[r²SCAN+rVV10] Hf3Zr2C4N (R-3m), sulfur-on-nitrogen substitution, substitution level 1/4: substitution energy = 1.72 eV
[PBEsol] CrRu5Si4 (1 0 1) surface (P4/mmm), d_slab = 8.5 Å (remark: not the ground state): net moment = 0.06 μB per atom
[PBEsol] NbVW2 (F-43m), titanium-on-vanadium substitution, substitution level 1/8: density of states within about 0.4 eV of the Fermi level = 0.872 states/eV per atom
[r²SCAN+SOC] In4Al2N3P3 (Cm), neutral N vacancy (2-fold site), 36-atom cell, from the pure elements (remark: doubtful: it includes the strain energy of another functional's geometry): defect formation energy = 2.49 eV
[r2SCAN] SrCuP (P-6m2): lattice constant a = 4.072 Å, lattice constant c = 4.338 Å
[vdW-DF3-opt2] zircon scandium vanadate (1 1 0) surface, d_slab = 7.2 Å: theoretical band gap = 2.55 eV [measured: bulk ScVO4 (I41/amd): optical gap 3.49 eV (77 K, lowest band of the luminescence excitation spectrum)]
[r²SCAN+SOC] TaRhSi (Pnma), titanium-on-tantalum substitution, substitution level 1/8 (remark: doubtful: the average over energy may be far from the value at the Fermi level itself, and can even change the other way): density of states within about 0.4 eV of the Fermi level = 0.379 states/eV per atom
[PBEsol] ordered ZnS0.25Se0.25Te0.5 (I-42m): hole mass (harmonic mean over directions) = 0.211 m_e, shear modulus (Hill average) = 26.99 GPa, Young's modulus (Hill average) = 70.32 GPa, elastic constant C11 = 82.95 GPa, elastic constant C12 = 48.16 GPa, elastic constant C13 = 47.67 GPa
[LDA] V5Ir (Cmmm), (100) surface, 8.5 Å film: density of states within about 0.2 eV of the Fermi level = 0.992 states/eV per atom
[PBEsol+DMFT] CoNiSi (Pnma), molybdenum-on-cobalt substitution, Mo doping level: 25%: largest lasting moment of a d shell in the paramagnet = 0.489 μB, largest instantaneous moment of a d shell = 1.738 μB
[PBEsol] ScMoO2 (11-20) surface (R-3m), d_slab = 4.5 Å (remark: doubtful: a missing or small moment may come from starting with too little spin, or none): work function = 2.90 eV
[SOGGA] LiCo6Ge6 (P6/mmm), (10-11) surface, 3.7 Å film: density of states within about 0.2 eV of the Fermi level = 1.064 states/eV per atom
[r²SCAN+rVV10] Fe5CoPd2Pt2 (Pmm2): net moment = 1.90 μB per atom
[r²SCAN+D3(BJ)] Ag2AuGaF6 (C2/m), neutral oxygen interstitial defect, 30-atom simulation cell: theoretical widest gap near the Fermi level = 0.662 eV, theoretical gap between filled and empty levels = 0.662 eV
[LDA] Ga4SnSb2Te (I-42m), arsenic-on-tellurium substitution, substitution level 1/4 (remark: doubtful: it includes the strain energy of another functional's geometry): substitution energy = 0.29 eV
[PBEsol] PdAl2, (110)-oriented slab, approx. thickness 15 Å, Si instead of the outermost Al: mean distance to the nearest neighbour = 2.489 Å, height between the outermost atoms = 12.29 Å, distance from a replaced site to the nearest atom of the rest of the film = 2.416 Å
[r²SCAN+rVV10] MnIn2GeO6 (R3), gallium-on-manganese substitution, substitution level 1/4: substitution energy = 1.23 eV
[HSE06] Al3As2Sb (Pm), neutral As vacancy (site 4 of 4), 48-atom cell: theoretical widest gap near the Fermi level = 0.444 eV, theoretical gap between filled and empty levels = 0.444 eV, net spin moment of the cell = 1 μB, largest spin moment on one atom = 0.128 μB
[HSE06] Au4ZnGe (0 1 0) surface (Fddd), d_slab = 11.3 Å: work function = 4.89 eV
[HSE06] Hf6N5 (C2/m), (110) surface, 13.7 Å film: density of states within about 0.2 eV of the Fermi level = 0.317 states/eV per atom
[r²SCAN+SOC] Sc4PdGa3 (Pmm2), neutral gallium monovacancy (site 3 of 3), 32-atom simulation cell: density of states within about 0.4 eV of the Fermi level = 0.739 states/eV per atom
[PBEsol] Heusler LiNi2Ge (Fm-3m), neutral germanium monovacancy, 32 atoms per supercell, pure elements as reference: defect formation energy = 3.55 eV
[HSEsol] CsCrTe2 (11-20) surface (R-3m), d_slab = 6.2 Å (remark: doubtful): work function = 3.54 eV
[LDA] PdCuGaO4 (Imma), neutral copper monovacancy, 28-atom simulation cell (remark: doubtful): net spin moment of the cell = 0.007 μB, largest spin moment on one atom = 0.012 μB